r2SCAN predicts that Hg substituting for Ga (Hg_Ga) in YCoGa [No. 157] (substituted fraction x = 1/9) (remark: doubtful: the cells may differ in a second way, such as a distortion that only some of them made, so their differences needn't come from the stated change) has an a of 6.950 Å, a c lattice constant of 3.781 Å and an average of the 12 shortest interatomic distances from the doping site of 2.964 Å.
HSE06 gives CsYbI3 [No. 62] (remark: doubtful) an a of 8.847 Å and a lattice parameter b of 12.41 Å.
r2SCAN+D3(BJ) gives Hf2ZrTiSe8 [No. 1] an a of 3.714 Å, a lattice parameter b of 6.432 Å and a c lattice constant of 12.84 Å.
r2SCAN gives Ru substituting for Ir (Ru_Ir) in BaIrRhCu [No. 160] (substituted fraction x = 1/8) an a of 4.363 Å, a c lattice constant of 16.54 Å, an average of the 6 shortest interatomic distances from the doping site of 2.541 Å and a relative variation of the volume per atom of 0.081 %.
r2SCAN predicts that paramontroseite VO2 has an a of 9.288 Å, a lattice parameter b of 2.835 Å and a c lattice constant of 4.807 Å. As measured, it has a = 9.39, b = 2.93, c = 4.89 Å (diffraction, on the paper's own axes).
r2SCAN predicts that Al substituting for Ge (Al_Ge) (site 6 of 7) in ordered Sn0.5Ge0.4375Si0.0625 [No. 1] (substituted fraction x = 1/14) has an a of 4.294 Å, a lattice parameter b of 7.484 Å, a c lattice constant of 14.89 Å, an average of the 4 shortest interatomic distances from the doping site of 2.556 Å and a relative variation of the volume per atom of -0.198 %.
r2SCAN predicts that Pb substituting for In (Pb_In) (site 1 of 2) in In4Al3N7 [No. 119] (25% Pb substitution) has an a of 3.358 Å, a c lattice constant of 33.82 Å, an average of the 4 shortest interatomic distances from the doping site of 2.280 Å and a relative variation of the volume per atom of 3.503 %.
r2SCAN gives Pt2AgB [No. 11] an a of 2.886 Å, a lattice parameter b of 5.597 Å, a c lattice constant of 7.009 Å, a crystal density of 15.25 g/cm3, a mean nearest-neighbour distance of 2.333 Å and an angle β between the conventional lattice vectors a and c of 101.8 deg.
r2SCAN predicts that Ga substituting for Nb in D022 NbPd3 [I4/mmm] (1 in 9) has an a of 3.908 Å, a c lattice constant of 7.968 Å, an average of the 12 shortest interatomic distances from the doping site of 2.787 Å and a relative variation of the volume per atom of -0.368 %.
r2SCAN+D3(BJ) predicts that Bi substituting for Se (Bi_Se) (3-fold site) in TiSe5 [No. 63] (10% Bi substitution) has an a of 3.508 Å, a lattice parameter b of 13.79 Å, a c lattice constant of 12.28 Å, an average of the 3 shortest interatomic distances from the doping site of 2.909 Å and a relative variation of the volume per atom of 2.393 %.
r2SCAN predicts that Se substituting for P (Se_P) in Sc6P2S3O [No. 2] (substituted fraction x = 1/6) has an a of 3.637 Å, a lattice parameter b of 7.305 Å, a c lattice constant of 8.188 Å, an average of the 6 shortest interatomic distances from the doping site of 2.669 Å and a relative variation of the volume per atom of 0.645 %.
PBEsol predicts that Mg substituting for Fe in FeB [Cmcm] (1 in 12) has an a of 2.855 Å, a lattice parameter b of 7.427 Å, a c lattice constant of 2.966 Å, an average of the 7 shortest interatomic distances from the doping site of 2.243 Å and a relative variation of the volume per atom of 1.752 %.
r2SCAN predicts that YWO4 [C2/c] has an a of 6.764 Å, a lattice parameter b of 10.99 Å and a c lattice constant of 5.037 Å.
r2SCAN gives K2TeBr4I2 [No. 87] an a of 7.630 Å and a c lattice constant of 11.55 Å.
r2SCAN predicts that Ag substituting for Hg (site 3 of 3) in CdHg3ZnS5 [Cm] (1 in 9) has an a of 7.055 Å, a lattice parameter b of 4.074 Å, a c lattice constant of 17.06 Å, an average of the 4 shortest interatomic distances from the doping site of 2.500 Å and a relative variation of the volume per atom of -1.098 %.
r2SCAN predicts that Ti2RhPtCu2Al2 [No. 115] has an a of 4.294 Å and a c lattice constant of 6.093 Å.
r2SCAN gives Pt substituting for Cu (Pt_Cu) (next to 2 Al, 8 Cu and 2 Ni) in NiCu6Al [No. 123] (substituted fraction x = 1/24) an a of 3.631 Å, a c lattice constant of 7.104 Å, an average of the 12 shortest interatomic distances from the doping site of 2.587 Å and a relative variation of the volume per atom of 1.230 %.
r2SCAN gives Sc5Sb4Se [No. 71] an a of 4.094 Å, a lattice parameter b of 5.814 Å and a c lattice constant of 20.55 Å.
r2SCAN gives Lu substituting for Zr (Lu_Zr) in tetragonal ZrO2 (substituted fraction x = 1/8) an a of 3.633 Å, a c lattice constant of 5.194 Å, an average of the 4 shortest interatomic distances from the doping site of 2.237 Å and a relative variation of the volume per atom of 1.048 %.
r2SCAN predicts that Y4Pd2Ag [No. 166] has an a of 4.976 Å and a c lattice constant of 24.12 Å.
r2SCAN predicts that Ga substituting for Ge (Ga_Ge) in Ca2GeS4 [No. 40] (substituted fraction x = 1/4) has an a of 9.485 Å, a lattice parameter b of 9.882 Å, a c lattice constant of 6.913 Å, an average of the 4 shortest interatomic distances from the doping site of 2.276 Å and a relative variation of the volume per atom of -0.535 %.
r2SCAN gives Li substituting for Mg (Li_Mg) in ordered Mg0.25Zn0.75O [No. 63] (substituted fraction x = 1/4) an a of 7.803 Å, a lattice parameter b of 7.771 Å, a c lattice constant of 6.448 Å, an average of the 4 shortest interatomic distances from the doping site of 1.978 Å and a relative variation of the volume per atom of -0.971 %.
HSE06 gives Na substituting for In (Na_In) in CrVO4-type InVO4 (substituted fraction x = 1/6) an a of 5.657 Å, a lattice parameter b of 8.721 Å, a c lattice constant of 6.761 Å, an average of the 6 shortest interatomic distances from the doping site of 2.405 Å and a relative variation of the volume per atom of 1.970 %.
r2SCAN predicts that Sr3Ca2Al5Sn [No. 187] has an a of 5.743 Å and a c lattice constant of 10.65 Å.